(11-20)-oriented calcium nitride hydride surface (space group R-3m), film 7.1 angstroms in thickness | DFT-HSE06 | theoretical bandgap 1.94 eV
Zn2Ga (space group I4/mmm), neutral vacant zinc site, 27-site supercell | HSEsol (remark: doubtful) | density of states N(E) averaged over approximately E_F ± 0.4 eV 0.226 states/eV per atom
(010)-oriented Rb4NiO4 surface (space group C2/m), film 12.7 angstroms in thickness | HISS (remark: doubtful: this k-mesh is coarse for a metal) | electron affinity χ 3.61 eV
Cr2FeAl (space group F-43m), neutral Cr vacancy (next to 4 Cr and 4 Fe), 32-atom cell | DFT-r2SCAN (remark: doubtful) | density of states N(E) averaged over approximately E_F ± 0.4 eV 0.687 states/eV per atom | spin polarisation of the electronic states near the Fermi level -72.50 % | total spin magnetic moment of the cell 13.93 Bohr magnetons | maximum atom-resolved spin moment 3.085 Bohr magnetons
Ca2BiI (space group R-3m) | DFT-HSE06 | theoretical widest band gap in the vicinity of the Fermi level 1.666 eV | theoretical HOMO-LUMO energy gap ΔE_HL 1.666 eV
ZrTi3V2Si6 (space group Pm), neutral zirconium-on-vanadium antisite (next to 8 Si, 2 Ti and 2 V), 24-site supercell | r²SCAN+SOC | density of states N(E) averaged over approximately E_F ± 0.4 eV 0.580 states/eV per atom
Cd10S2Te3Se5 (space group Pm) | PET-OMat-S (machine-learned potential) | arithmetic mean of the Voigt and Reuss shear moduli 14.81 GPa | E_VRH 39.76 GPa | highest Γ-point phonon frequency of the simulation cell 253.5 cm-1 | formation energy referenced to the Cm phases of Cd5STe4 and Cd5SSe4 7.413 meV atom⁻¹ | ν_H 0.342 | polycrystalline P-wave velocity 3.420 km/s
GaAl4P2As3 (space group R3m), (11-20) surface, 4.0 Å film | DFT-HSE06 | theoretical lowest direct band-gap energy E_dir 2.845 eV
(101)-oriented BaSr4Zn surface (space group P4/mmm), film 11.6 angstroms in thickness | DFT-HSE06 | work function φ 2.48 eV
(001)-oriented scandium monosilicide surface (space group Pnma), film 7.9 angstroms in thickness | DFT-HSE06 (remark: doubtful: it includes the strain energy of another functional's geometry) | surface formation energy 1.88 J m-2
(110)-oriented LaCoPdP2 surface (space group P4/nmm), film 8.2 angstroms in thickness | TM | density of states N(E) averaged over approximately E_F ± 0.2 eV 0.644 states/eV per atom
Ni2Ru2Co4Si3Ge (space group Pm) | DFT-r2SCAN | total magnetic moment per atom 0.42 Bohr magnetons per atom
Ti3NbCo8 (space group Cm), substitutional tantalum on the titanium site (next to 12 Co and 4 Ti), on 1 of 9 sublattice sites | PET-OMAD-S (machine-learned potential) | energy of substitution 0.21 eV
Ir3Pt (space group I4/mmm), substitutional nickel on the platinum site, on 1 of 8 sublattice sites | DFT-PBEsol | energy of substitution -0.13 eV
(100)-oriented Ag2SiS3 surface (space group Cmc21), film 5.7 angstroms in thickness | DFT-HSE06 | theoretical lowest direct band-gap energy E_dir 3.306 eV
Pt2S2SeTe (space group P2/m), neutral vacant selenium site, 24-atom host supercell, chemical potentials taken from the elemental phases | PET-MAD-S 1.6 (machine-learned potential) (remark: doubtful: it includes the strain energy of another functional's geometry) | defect formation enthalpy ΔH_f 2.00 eV
MnCoGe (space group P63/mmc), substitutional magnesium on the cobalt site, on 1 of 12 sublattice sites | SevenNet-0 (machine-learned potential) | energy of substitution 0.86 eV
Y2ZnMnO6 (space group C2/m), Fe substituting for Mn, 1 in 4 | r²SCAN+rVV10 | energy of substitution 2.43 eV
Mg3HfTiMnN6 (space group C2) | DFT-PBEsol | polycrystalline P-wave velocity 8.137 km/s | transverse wave speed c_T in a polycrystalline solid 4.939 km/s | Debye characteristic temperature from elastic data 756.2 K
(10-10)-oriented Ti3In3Al2 surface (space group P-62m), film 6.4 angstroms in thickness | AM05 | work function φ 3.43 eV
HfMoSn2Se8 (space group C2/m), two-dimensional crystal, N = 2 layers | DFT (LDA) (remark: not the ground state; doubtful) | work function φ 5.84 eV
Cu2SiS3 (space group Imm2), (100) surface, 10.9 Å film | HISS | theoretical lowest direct band-gap energy E_dir 2.091 eV; vs experimental value: bulk Cu2SiS3 (Cc): band gap = 2.56 eV (powder)
MgSn4ZnO6, neutral magnesium-on-tin antisite (site 3 of 4) in a sheet, 36-atom host supercell, chemical potentials taken from the elemental phases | DFT (LDA) (remark: doubtful: it includes the strain energy of another functional's geometry) | defect formation enthalpy ΔH_f -2.26 eV
Sr2MoO5 (space group C2/m) | DFT-r2SCAN | a 12.55 angstrom | b 6.327 angstrom | lattice parameter c 7.113 angstrom